Simulation summary

| Formula | Symmetry | System | Functional | Remark | Computed band gap [eV] | lab value |
|---|---|---|---|---|---|---|
| Cu$_{2}$MgGeSe$_{4}$ | No. 82 | - | N12-SX | - | 1.41 | - |
| B20 CrGe | P213 | at 3 GPa | TASK | - | 0.00 | - |
| SnMnTl$_{2}$Te$_{4}$ | No. 121 | +2% biaxial strain in the (001) plane, other dimensions held | BLYP | - | 0.63 | - |
| ScZn$_{2}$LiO$_{4}$ | No. 39 | - | HSE06 hybrid DFT | - | 4.33 | - |
| Al$_{3}$CoMo$_{2}$ | No. 166 | - | r2SCAN meta-GGA | - | 0.00 | - |
| Ta$_{2}$Si | No. 140 | +0.8% uniaxial strain along [100] | HSE06 hybrid DFT | - | 0.00 | unstrained Ta2Si (I4/mcm): band gap 0 eV (metallic, no gap) |
| Zn3PrBi2 | P-3m1 | +1.2% biaxial strain in the (0001) plane | DFT (PBEsol) | - | 0.00 | - |
| Cd$_{5}$ZnHg$_{6}$Se$_{4}$Te$_{8}$ | No. 42 | +3.6% shear strain between [100] and [010] | SOGGA11 | - | 0.59 | - |
| MoPb$_{3}$O$_{6}$ | No. 12 | -3% biaxial strain in the (001) plane, other dimensions held | HSE06 hybrid DFT | - | 1.87 | - |
| Co$_{8}$Fe | No. 139 | +0.8% uniaxial strain along [100] | r2SCAN meta-GGA | - | 0.00 | - |
| W$_{2}$CuYO$_{8}$ | No. 2 | - | evGW0@r²SCAN | - | 2.94 | - |
| C$_{2}$H$_{6}$Cd | No. 14 | at 2 GPa | SCAN0 | - | 5.79 | - |
| Sn$_{2}$Pd$_{3}$Ni$_{3}$ | No. 11 | - | SG4 | - | 0.00 | - |
| Ge$_{2}$Bi$_{2}$S$_{5}$ | No. 164 | +2.4% biaxial strain in the (0001) plane, other dimensions held | r²SCANh | - | 0.96 | - |
| BiCoLa$_{4}$Sb | No. 38 | -1.5% uniaxial strain along [100] | HSE06 hybrid DFT | - | 0.00 | - |
| VPd5Te | P4/mmm | - | TM | - | 0.00 | - |
| SrNiBr6 | R-3 | - | HSE06 hybrid DFT | - | 1.31 | - |
| AgCNS | C2/c | +1.5% uniaxial strain along [100] | HSE06 hybrid DFT | - | 3.53 | AgCNS (C2/c): band gap 3.4 eV (powder, nanostructure, diffuse reflectance) |
| GaAs | No. 63 | on the lattice of InAs | HSE06 hybrid DFT | - | 0.00 | unstrained GaAs (zincblende, F-43m): band gap 1.42 eV (297 K, earlier measurement quoted from literature) |
| Pt$_{3}$TeS$_{3}$Se$_{2}$ | No. 156 | - | HSE06+D3(BJ) | - | 0.00 | - |
| TiZrHfSiS$_{8}$ | No. 82 | - | AM05 | - | 0.54 | - |
| Zr$_{27}$O$_{49}$ | No. 156 | +1.6% biaxial strain in the (11-20) plane, other dimensions held | vdW-DF-cx | doubtful: the cells may differ in a second way, such as a distortion that only some of them made, so their differences needn't come from the stated change | 0.00 | - |
| Al$_{2}$GeTe | No. 122 | at 4 GPa | WC | - | 0.87 | - |
| InGaPAs | Pmm2 | +1.6% biaxial strain in the (001) plane | M08-SO | - | 2.60 | - |
| FeLaGe$_{3}$ | No. 107 | - | r2SCAN meta-GGA | - | 0.00 | - |
| rutile SnO2 | P42/mnm | -1.5% biaxial strain in the (100) plane | GLLB-SC | - | 3.44 | unstrained SnO2 (P42/mnm): band gap 3.6 eV (300 K, optical) |
| MoScBa$_{2}$O$_{6}$ | No. 225 | - | PBEsol+DMFT | - | 0.00 | - |
| C$_{18}$H$_{10}$Se$_{4}$ | No. 2 | - | rVV10 | - | 0.48 | - |
| PdSc$_{2}$Sb$_{3}$ | No. 115 | +1.5% biaxial strain in the (001) plane | SCAN | - | 0.00 | - |
| LaLi$_{2}$SbTe$_{3}$S | No. 6 | - | mTASK | - | 1.74 | - |
| CuAg$_{2}$GeSe$_{4}$ | No. 82 | on the lattice of Ag2CuSnSe4 | r2SCAN meta-GGA | - | 0.00 | - |
| Ni$_{7}$PdPtFe$_{3}$ | No. 69 | Fmmm order with 80% unlike pairs | DFT (PBEsol) | - | 0.00 | - |